Computed values

LiSrP (P6_3/mmc) was studied in HSE06, where its theoretical minimum direct band gap equals 2.17 eV.

Within r2SCAN+D4, CuSCN (P63mc) is found to have a theoretical minimum direct band gap of 2.70 eV. As measured, CuSCN (rhombohedral beta-CuSCN, R3m) has a smallest direct gap of 3.84 eV (film, UV-vis absorption).

Within HSE06, KLuS2 (R-3m) is found to have a theoretical minimum direct band gap of 4.27 eV, a mass density of 4.63 g/cm3 and a formation energy with respect to competing phases of -175 meV atom⁻¹.

Ba2AuSb (Fm-3m) was studied in HSE06, where its theoretical minimum direct band gap equals 1.34 eV and its theoretical Eg (with SOC) equals 0.90 eV.

Within HSE06, Sr2NbN3 (C2/c) is found to have a theoretical minimum direct band gap of 3.45 eV, a mass density of 4.87 g/cm3 and a formation energy with respect to competing phases of -190 meV atom⁻¹.

CuGe2N3 (Cmc2_1) was studied in HSE06, where its theoretical minimum direct band gap equals 1.69 eV.

Zn2NCl (Pna21) was studied in HSE06, where its theoretical minimum direct band gap equals 3.55 eV. As measured, it has a band gap of 3.21 eV.

BaSr2SnSe4 (Cm) was studied in r2SCAN, where its theoretical minimum direct band gap equals 1.26 eV.

Within r2SCAN+rVV10, Bi2MnTe4 (R-3m) is found to have a theoretical minimum direct band gap of 1.14 eV. Measurements on Bi2MnTe4 (R-3m) find a band gap of 0.17 eV (single crystal, 30 K, infrared interband onset).

NaBeBN2 (Pbcm) was studied in HSE06, where its theoretical minimum direct band gap equals 3.07 eV.

Lu2CdSnO6 (Pm) was studied in r2SCANh, where its theoretical minimum direct band gap equals 2.98 eV and its mass density equals 8.92 g/cm3.

Within HSE06, Cs2SrSn4 (P2_1/m) is found to have a theoretical minimum direct band gap of 1.39 eV.

Within HSE06, RbSnF3 (P31c) is found to have a theoretical minimum direct band gap of 5.50 eV.

Within HSE06, CsTaS3 (Pnma) is found to have a theoretical minimum direct band gap of 1.95 eV.

Within rVV10, IBr2Cl5 (P1) is found to have a theoretical minimum direct band gap of 1.29 eV.

Cu4TiSe4 (P-43m) was studied in HSEsol, where its theoretical minimum direct band gap equals 2.29 eV, its mass density equals 5.89 g/cm3 and its formation energy with respect to competing phases equals 5 meV atom⁻¹. Experiment gives it a smallest direct gap of 1.35 eV (cubic, Cu-disordered, powder, UV-Vis spectrophotometry).

Within HSE06+D3, Hf2Sn2Se5S (Pmn2_1) is found to have a theoretical minimum direct band gap of 1.26 eV, a mass density of 6.80 g/cm3 and a formation energy with respect to competing phases of 30 meV atom⁻¹.

Ba2PdSi2O7 (P-42_1m) was studied in r2SCAN, where its theoretical minimum direct band gap equals 1.54 eV.

Within HSEsol, AgBS2 (I-42d) is found to have a theoretical minimum direct band gap of 2.94 eV, a mass density of 4.85 g/cm3 and a formation energy with respect to competing phases of -11 meV atom⁻¹.

Within HSE06, Tl2ZrSe3 (P2_1/m) is found to have a theoretical minimum direct band gap of 0.87 eV.

Within r2SCAN+U+rVV10, VBr3 (P-1) is found to have a theoretical minimum direct band gap of 0.99 eV.

Within HSE06, Sr2BiI (R-3m) is found to have a theoretical minimum direct band gap of 1.56 eV.

Within HSE06, Y2Te2S (R-3m) is found to have a theoretical minimum direct band gap of 1.76 eV.

ScFe2Sn2 (Pbcm) was studied in PBE, where its theoretical minimum direct band gap equals 0.15 eV.